Compound; Symmetry; Theory; Result; expt.
BaAuZn2; R-3m; MACE-MPA-0 (machine-learned potential); "shear modulus (Hill average) 16.13 GPa; Young's modulus (Hill average) 42.58 GPa; elastic constant C11 86.14 GPa; elastic constant C12 42.04 GPa; elastic constant C13 16.26 GPa; elastic constant C33 53.40 GPa"; -
fcc strontium; -; PET-OMAD-S (machine-learned potential); "shear modulus (Hill average) 6.41 GPa; Young's modulus (Hill average) 16.25 GPa; elastic constant C11 14.97 GPa; elastic constant C12 9.98 GPa; elastic constant C44 11.80 GPa; Poisson's ratio (Hill average) 0.267"; shear modulus = 6.1 GPa (fcc), Young's modulus = 15.7 GPa, C11 = 17 GPa (from measured phonon spectra), C12 = 12.04 GPa (from measured phonon spectra), C44 = 9.9 GPa (from measured phonon spectra), Poisson's ratio = 0.28 (fcc, polycrystal)
Mg2CdZnTe4; I-4; PET-OMAD-S (machine-learned potential); "shear modulus (Hill average) 13.91 GPa; Young's modulus (Hill average) 37.29 GPa; elastic constant C11 50.56 GPa; elastic constant C12 32.99 GPa; elastic constant C13 33.31 GPa; elastic constant C33 50.06 GPa"; -
Cd4Hg2Se2TeS3; C2; Stillinger-Weber (force field); "shear modulus (Hill average) 27.98 GPa; Young's modulus (Hill average) 71.88 GPa; highest zone-centre vibration of the computed cell 356.3 cm⁻¹; energy of mixing from Cd2HgSeTe2 and Cd2HgSeS2 in the Imm2 structure 17.82 meV/atom; Poisson's ratio (Hill average) 0.285; longitudinal speed of sound in a polycrystal 3.857 km/s"; -
Rh4Sn7Pb; P-43m; GGA-PBEsol; "shear modulus (Hill average) 34.48 GPa; Young's modulus (Hill average) 93.75 GPa; highest zone-centre vibration of the computed cell 185.5 cm⁻¹; energy of mixing from RhSn2 and RhPb2 in the Fm-3m structure 6.024 meV/atom; Poisson's ratio (Hill average) 0.359; longitudinal speed of sound in a polycrystal 4.091 km/s"; -
Cd2HgZn2Te5; R3m; GGA-PBEsol; "shear modulus (Hill average) 16.76 GPa; Young's modulus (Hill average) 44.60 GPa; elastic constant C11 66.07 GPa; elastic constant C12 33.68 GPa; elastic constant C13 28.58 GPa"; -
LaAgAlIn; F-43m; GGA-PBEsol; "shear modulus (Hill average) 16.44 GPa; Young's modulus (Hill average) 45.63 GPa; elastic constant C11 90.47 GPa; elastic constant C12 55.99 GPa; elastic constant C44 15.93 GPa; Poisson's ratio (Hill average) 0.387"; -
ZnMg3SeTe2S; Pm; PET-MAD-S 1.6 (machine-learned potential); "shear modulus (Hill average) 18.68 GPa; Young's modulus (Hill average) 49.20 GPa; highest zone-centre vibration of the computed cell 327.8 cm⁻¹; energy of mixing from ZnMg3SeTe3 and ZnMg3SeS3 in the Pmm2 structure 23.84 meV/atom; Poisson's ratio (Hill average) 0.317; longitudinal speed of sound in a polycrystal 4.288 km/s"; -
YO2; C2/m; GGA-PBEsol; "shear modulus (Hill average) 53.20 GPa; Young's modulus (Hill average) 142.9 GPa; Poisson's ratio (Hill average) 0.343; longitudinal speed of sound in a polycrystal 6.485 km/s; transverse speed of sound in a polycrystal 3.169 km/s"; -
CsBiSeTe; R3m; PET-MAD-S 1.6 (machine-learned potential); "shear modulus (Hill average) 14.96 GPa; Young's modulus (Hill average) 38.15 GPa; elastic constant C11 47.64 GPa; elastic constant C12 14.85 GPa; elastic constant C13 20.29 GPa; elastic constant C33 48.77 GPa"; -
Hf3CuAl3Si2; P-62m; MACE-MPA-0 (machine-learned potential); "shear modulus (Hill average) 72.32 GPa; Young's modulus (Hill average) 186.6 GPa; elastic constant C11 205.8 GPa; elastic constant C12 107.5 GPa; elastic constant C13 114.1 GPa; elastic constant C33 255.7 GPa"; -
Cs2Rb2OAt2; I4/mmm; GGA-PBEsol; "shear modulus (Hill average) 4.04 GPa; Young's modulus (Hill average) 10.79 GPa; elastic constant C11 23.28 GPa; elastic constant C12 7.24 GPa; elastic constant C13 4.46 GPa"; -